Simulation summary

strontium aluminum tantalate in P4/mmm, no. 123
functional: PBE0@PBE
computed band gap: 3.63 eV

Bi₂S₃Sb in P3̄m1, no. 164, at 1.5 GPa
functional: PBE+D3(BJ)
remark: doubtful
electronic density of states at the Fermi level N(EF): 0.500 states/eV per atom

ZrSn2S3Se3, sheet, on the lattice of TiSn2S3Se3
functional: GGA-PBE
remark: doubtful
EA: 5.66 eV

cubic Laves phase LaNi₂, +1.5% biaxial strain in the (111) plane, other dimensions held
functional: LDA
D(E) averaged from about 0.2 eV below to about 0.2 eV above EF: 0.572 states/eV per atom

O₂SnSr in R3m, no. 160
functional: GGA-PBE
mean atomic volume: 19.3 A^3/atom

AgCo₃ in Imm2, no. 44
functional: GGA-PBEsol
a: 2.566 Å
b-axis lattice constant: 17.11 Å
c-axis lattice parameter: 4.381 Å
mass per unit volume: 9.827 g/cm³
mean nearest-neighbour distance: 2.426 Å
distance from silver to the closest atom in its first coordination shell: 2.566 Å

BCTa₄ in P4/nbm, no. 125
functional: MS2
remark: doubtful: it includes the strain energy of another functional's geometry
energy relative to the ordered I422 structure: -6.411 meV atom⁻¹

ZrHf2Nb2N5 in Imm2
functional: GGA-PBE
formation energy: -1.45 eV atom⁻¹

Fe₆Ga₄Li in R3̄m, no. 166, -4.5% biaxial strain in the (0001) plane
functional: WC
net spin moment: 1.01 μB per atom

FeH₆MgSr in F4̄3m, no. 216
functional: WC
computed band gap: 1.47 eV

CdHgS2 in P-4m2, -1.5% biaxial strain in the (001) plane
functional: MACE-MPA-0 (machine-learned potential)
strain energy: 1.421 meV atom⁻¹
⟨σ∥⟩ (tension positive): -0.569 GPa

As₂GaSb in P4̄m2, no. 115
functional: HSEsol
computed band gap: 0.00 eV

hafnium monosilicide in Cmmm, no. 65, on the lattice of TiSi
functional: LAK
remark: doubtful
D(E) averaged from about 0.2 eV below to about 0.2 eV above EF: 0.301 states/eV per atom

scandium orthotantalate in Cmmm, no. 65
functional: r²SCAN
a: 6.675 Å
b-axis lattice constant: 6.870 Å
c-axis lattice parameter: 3.127 Å
mass per unit volume: 6.714 g/cm³
mean nearest-neighbour distance: 2.000 Å

CoMnNiPt in Pmmm, no. 47, -2.25% biaxial strain in the (100) plane, other dimensions held
functional: GGA-PBEsol
remark: doubtful
D(E) averaged from about 0.2 eV below to about 0.2 eV above EF: 1.027 states/eV per atom
strain energy: 21.68 meV atom⁻¹

NbN in Fm-3m
functional: GGA-PBE
D(E) averaged from about 0.2 eV below to about 0.2 eV above EF: 0.497 states/eV per atom
average electron speed at the Fermi level: 8.303 10⁵ m/s
VRH shear modulus G: 135.0 GPa
Young's modulus (Voigt–Reuss–Hill average): 353.6 GPa
stiffness matrix element C11: 655.9 GPa
stiffness matrix element C12: 135.5 GPa
experiment: shear modulus 165 GPa (Voigt average of elastic constants measured by neutron scattering), Young's modulus 360 GPa (cubic, 298 K), C11 608 GPa (295 K, neutron scattering), C12 134 GPa (295 K, neutron scattering)

ilmenite FeO₃Ti in R3̄, no. 148, +2.4% biaxial strain in the (0001) plane
functional: LDA
net spin moment: 0.80 μB per atom

ordered LuIn₀.₅Ga₀.₅Se₃ in P6̄m2, no. 187, at 6 GPa
functional: GGA-PBEsol
mean atomic volume: 24.3 A^3/atom

1T-chromium diselenide, +0.75% biaxial strain in the (0001) plane
functional: LDA
net spin moment: 0.72 μB per atom

C₂WZr in P6̄m2, no. 187, +2% biaxial strain in the (0001) plane
functional: GGA-PBE
mean atomic volume: 12.1 A^3/atom

CoO₂Pt delafossite, +3% uniaxial strain along [0001]
functional: PET-OMat-S (machine-learned potential)
strain energy: 14.40 meV atom⁻¹
uniaxial stress (tension positive): 14.38 GPa

As₂GaIn₂Sb in Cm, no. 8, +1.6% biaxial strain in the (100) plane
functional: r²SCAN
a: 14.27 Å
b-axis lattice constant: 4.381 Å
c-axis lattice parameter: 6.215 Å
mass per unit volume: 5.410 g/cm³
mean nearest-neighbour distance: 2.581 Å
distance from arsenic to the closest atom in its first coordination shell: 2.467 Å

As₃Ga₆P₂Sb in Cm, no. 8
functional: r2SCAN+D3(BJ)
average electron effective mass: 0.09 m_0

titanium in Im3̄m, no. 229
functional: PBE+SOC
D(E) averaged from about 0.2 eV below to about 0.2 eV above EF: 2.316 states/eV per atom
average electron speed at the Fermi level: 2.966 10⁵ m/s